Calculated properties

| formula | symmetry | case | measured | theory | result |
|---|---|---|---|---|---|
| trigonal Zn₃Ir₂Ni₈Sr₆NaSi₂ | P-3m1, trigonal | - | - | r²SCAN+rVV10 | formation energy -0.3 eV per atom |
| BaNb8O14 | Pbam | - | - | r²SCAN | bulk modulus 192 GPa |
| tetragonal SiTe₂ | I-42d, tetragonal | - | - | HSE06 | calculated band gap 1.6 eV |
| triclinic In₄Cu₃AgTe₈ | P1, triclinic | - | - | r²SCAN+rVV10 | volume 31 Å³ per atom |
| monoclinic In₁₂Tl₂Mg₅Si₅Sb₂As₂P₂₀ | C2, monoclinic | - | - | r²SCAN | density 4.26 g/cm³; cohesive energy 3.37 eV/atom |
| W3IrB3 | Cmcm | (130) surface | - | r²SCAN | surface energy 2.5 J/m² |
| tetragonal Zr₁₃Hf₂₅Bi₂Ge₁₂O₁₀₄ | I-4, tetragonal | - | - | r²SCAN | density 8.32 g/cm³; energy above competing phases 26 meV/atom; cohesive energy 6.93 eV/atom |
| SnGeO3 | P-31m | - | - | r²SCAN | formation energy -1.7 eV per atom |
| orthorhombic NiNdGe | Pnma, orthorhombic | - | - | PBEsol | volume 18 Å³ per atom |
| orthorhombic K₅SbH₃I | Pmc2₁, orthorhombic | - | - | HSE06 | calculated least direct gap 2.77 eV; calculated band gap with spin-orbit coupling 2.65 eV |
| tetragonal ReK₂O₄ | I4/mmm, tetragonal | double counting: following, kelvin: 600 | - | r²SCAN+DMFT at 600 K, paramagnetic | paramagnet's gap by DMFT 0.0 eV; mass enhancement by DMFT 1.35; electronic heat capacity coefficient γ by DMFT, per formula unit 3.3 mJ/(mol K²); paramagnet's largest lasting local moment along one axis by DMFT 0.21 μB; largest instantaneous local moment along one axis by DMFT 1.59 μB |
| Ruddlesden-Popper TiSr₂O₄ | I4/mmm, tetragonal | - | band gap 3.5 eV (powder, UV-Vis against BaSO4) | an optimally tuned hybrid with spin-orbit coupling | calculated band gap 4.0 eV |
| monoclinic AlCuSi₂O₆ | C2/c, monoclinic | - | - | r²SCAN | density 4.04 g/cm³; cohesive energy 6.01 eV/atom |
| orthorhombic WCo₂N₃ | Imm2, orthorhombic | - | - | r²SCAN | volume 11 Å³ per atom |
| tetragonal Cu₃YSr₂O₆ | P4/mmm, tetragonal | - | - | r²SCAN | shear modulus 49 GPa; Young's modulus 130 GPa |
| hexagonal Al₃Pt₂Er | P6/mmm, hexagonal | - | - | r²SCAN | formation energy -1.2 eV per atom |
| hexagonal Ni₅Co | P-6m2, hexagonal | - | - | r²SCAN | density 9.23 g/cm³; energy above competing phases 34 meV/atom; cohesive energy 4.64 eV/atom; states at Fermi level 1.21 per eV per atom |
| rhombohedral Ca₆KCsSi₂As₂ | R3m, rhombohedral | - | - | r²SCAN | density 2.53 g/cm³; energy above competing phases 62 meV/atom; cohesive energy 3.18 eV/atom |
| tetragonal Au₂Os₂TiHf₂ | I4/mmm, tetragonal | - | - | r²SCAN | volume 17 Å³ per atom |
| hexagonal Nb₉C₈ | P6₃/mcm, hexagonal | - | - | r²SCAN | formation energy -0.6 eV per atom |
| Rb8FeSb7S16 | C2 | - | - | r²SCAN+rVV10 | formation energy -0.8 eV per atom |
| MnP-type PdSi | Pnma | (111) surface | - | r²SCAN | work function 4.8 eV |
| CsNa2CaPt6B2 | P6/mmm | face: (0 0 1) | - | r²SCAN, with faces that a learned potential relaxed and DFT didn't | formation energy of a 5 nm particle, from slabs that a learned potential relaxed and DFT didn't -0.386 eV per atom |
| monoclinic Co₈IO₃₁S₇F | Pm, monoclinic | - | - | r²SCAN+U | magnetic moment 0.0 μB per atom |
| triclinic Nb₂BeRb₄Te₈ | P-1, triclinic | - | - | r²SCAN+rVV10 | volume 39 Å³ per atom |
| TaNiGa | Pnma | neutral Ni vacancy | - | r²SCAN | change of the net moment by a vacancy 0.00 μB |
| monoclinic Be₂CdMgS₄ | Pc, monoclinic | P_S | - | the study of a defect (r²SCAN, along one configuration coordinate) | defect's Huang-Rhys factor 7.7; room-temperature width of the acceptor's emission band 0.34 eV |
| orthorhombic GaAsO₃ | Pnma, orthorhombic | - | - | r²SCAN | magnetic moment 0.0 μB per atom |
| monoclinic Al₃CuPN₅ | P2₁, monoclinic | - | - | r²SCAN | formation energy -1.1 eV per atom |
| orthorhombic HfSrN₂ | Pna2₁, orthorhombic | - | - | r²SCAN | volume 18 Å³ per atom |
| monoclinic Mo₇Li₅N₁₂ | C2/m, monoclinic | - | - | r²SCAN | formation energy -0.7 eV per atom |
| tetragonal VPd₂O₆ | P4₂/mnm, tetragonal | - | - | r²SCAN | shear modulus 86 GPa; Young's modulus 230 GPa |